First-principles data

[optPBE-vdW] GaRbAsH in #156: volume = 23.7 Å^3/atom
[HSE06] GaInCu2Ti2 in #187, lattice parameters set to Ti2Pd2InGa values: DOS within ~0.2 eV of EF = 0.484 states/eV per atom
[BEEF-vdW] A15 V3Ir in Pm-3n, -3% uniaxial strain along [001]: volume = 13.5 Å^3/atom; vs expt.: unstrained V3Ir (Pm-3n): volume 13.70 Å³/atom (diffraction)
[MS1] SnAlNaSe4 in #82: CBM effective mass = 0.41 m₀
[r²SCAN+SOC] Zr2PdP3 in P-4m2: calculated bandgap energy = 0.00 eV
[r2SCAN] Ta3Ge5As in #5: volume = 16.1 Å^3/atom
[PET-OMat-S (machine-learned potential)] CsZnSbCl6 in P312: lowest optical-branch frequency at the BZ center (negative for an imaginary mode) = 24.77 cm^-1
[HSE06] In2CdSiN4 in #121, P = 15 GPa (remark: without LO-TO splitting): highest phonon wavenumber at q = 0 (without LO–TO splitting) = 874 cm^-1
[PET-OMat-S (machine-learned potential)] Hf4SbAs3Bi4 in #107: volume = 24.8 Å^3/atom
[PBEsol] LaNi3Si in P4mm, on the lattice of LaPd3Si: ρλ product along [001] = 12.03 10⁻¹⁶ Ω m²
[HSE06] CaZnGe in P63mc, at 0.5 GPa (remark: doubtful: it relaxed to a cell whose proportions differ from the given one's by over 8%): calculated bandgap energy = 0.00 eV
[MACE-MPA-0+D3(BJ) (machine-learned potential)] TeAsCl in #186: lowest optical-branch frequency at the BZ center (negative for an imaginary mode) = 20.28 cm^-1
[r2SCAN] NbTaC in P21/m: total EPC strength λ = 0.203, electronic MFP λe (T = 300 K) = 14.75 nm
[r2SCAN] CdSb2 in #98, +0.75% isotropic strain within the (110) plane: a-axis lattice constant = 8.731 Å, c-axis lattice parameter = 5.112 Å, ρ = 6.067 g cm⁻³, mean nearest-neighbor separation = 2.866 Å, smallest first-neighbour distance of cadmium = 2.927 Å, longest Cd–X distance (X = first-shell neighbor) = 2.935 Å
[HSE06] AuNiS2 in R-3m (remark: without LO-TO splitting): highest phonon wavenumber at q = 0 (without LO–TO splitting) = 418 cm^-1
[HSE06@PBE] LiBeP in P4/nmm, +1.5% uniaxial strain along [001]: calculated minimum direct energy gap = 2.317 eV
[PBEsol] AlGa2In2Sb5 in #119: volume = 31.0 Å^3/atom
[PBEsol] InGa4P5 in R3m (remark: doubtful): mean electronic dielectric constant ε∞ = 10.88, long-wavelength refractive index n∞ averaged over polarisation directions = 3.299
[BEEF-vdW] Mg2SnSiAs4 in I-4 (remark: without LO-TO splitting): highest phonon wavenumber at q = 0 (without LO–TO splitting) = 359 cm^-1
[BLYP] ZnAgAu2 in #123, P = 6 GPa (remark: doubtful: the pseudopotential, basis or grid may have caused an error): lowest optical-branch frequency at the BZ center (negative for an imaginary mode) = 70.60 cm^-1
[PET-OMAD-S (machine-learned potential)] Be3MgP2N6 in #1: GH = 138.0 GPa, polycrystalline Young's modulus (Hill) = 336.6 GPa, max. Γ phonon freq. (computed cell) = 1054 cm^-1, mixing energy relative to Mg2PN3 and Be2PN3 in the Cmc21 structure = 38.29 meV per atom, Poisson's ratio (Voigt–Reuss–Hill average) = 0.219, vL (polycrystal) = 10.95 km s⁻¹
[PET-OMAD-S (machine-learned potential)] SnHf2SiO8 in Cmmm: bulk modulus K = 223 GPa
[HSE06] Cd2Ca2Sr2As2SbP in #8: max. Γ phonon freq. (computed cell) = 241.5 cm^-1, mixing energy relative to SrCaCdAsSb and SrCaCdAsP in the Cmc21 structure = 14.28 meV per atom
[vdW-DF3-opt1] GaPSSe3 in #1, +1% isotropic strain within the (001) plane: volume = 24.6 Å^3/atom